Simulation summary

Formula; Symmetry; Case; observed; Theory; Remark; Volume [Å³ per atom]
lanthanum diselenide; Immm, orthorhombic; (010) biaxial strain, ε = +1.5%; -; r²SCAN0+SOC; -; 30.3
CsAcSe2; P6_3/mmc, hexagonal; (11-20) biaxial strain, ε = -0.8%; -; optB86b-vdW; -; 37.5
Ta2CoNi3; R-3m, rhombohedral; -; -; SevenNet-l3i5 (machine-learned potential); -; 12.8
LaLuCu2O2Se2; P4mm, tetragonal; -0.8% uniaxial deformation along [100]; -; r²SCAN+D4; -; 16.7
AsTeBr; P6_3mc, hexagonal; -; -; rev-vdW-DF2; -; 28.9
HgCdSTe; R3m, rhombohedral; -; -; PBEsol; -; 29.7
BaYCa2Pt; P4/mmm, tetragonal; -; -; PBEsol; -; 35.6
POF; P1; -; -; rVV10; -; 15.8
Mo2BSn; P63/mmc; -; -; PET-OMat-S (machine-learned potential); -; 15.2
AuAgCl6; P312, trigonal; -; -; SevenNet-0 (machine-learned potential); -; 25.5
Rh5Ag; P4/mmm; at 4 GPa; -; MACE-MPA-0 (machine-learned potential); -; 14.5
Cu2ZnSiS2Se2; Fmm2; -1% biaxial strain in the (001) plane; -; BLYP; -; 21.2
Na2TlPSe4; I-42m, tetragonal; at 6 gigapascals; -; LDA; -; 22.0
Zr3Ti3Al2Si; P-62m, hexagonal; -; -; LDA; -; 17.7
Ba3Mg2Zn; P4/mmm, tetragonal; -; -; r2SCAN; -; 39.1
Ni9In2Sb; P-3m1, trigonal; -; -; HSE06; doubtful: the cell isn't fully relaxed; 12.9
ZnGa2SiN4; Pmm2, orthorhombic; -; -; PET-OMAD-S (machine-learned potential); -; 10.9
K2PtS2; Immm, orthorhombic; (010) biaxial strain, ε = +1%; unstrained K2PtS2 (Immm): volume 23.82 Å³/atom (diffraction); PBEsol; -; 23.9
Ca2Ag3Ga; Cm; -; -; r2SCAN; -; 22.5
ZrAuAl; F-43m, cubic; (001) biaxial strain, ε = +2%; -; PET-OMat-S (machine-learned potential); -; 21.5
Fe9Ge; C2/m, monoclinic; at 20 gigapascals; -; PBEsol; -; 10.2
Zn3CdO2S2; C2, monoclinic; -; -; HSE06; -; 16.5
TiZnAl; P-6m2, hexagonal; -; -; SevenNet-l3i5 (machine-learned potential); -; 15.6
CaMg2Se3; Immm, orthorhombic; -; -; r2SCAN; -; 22.4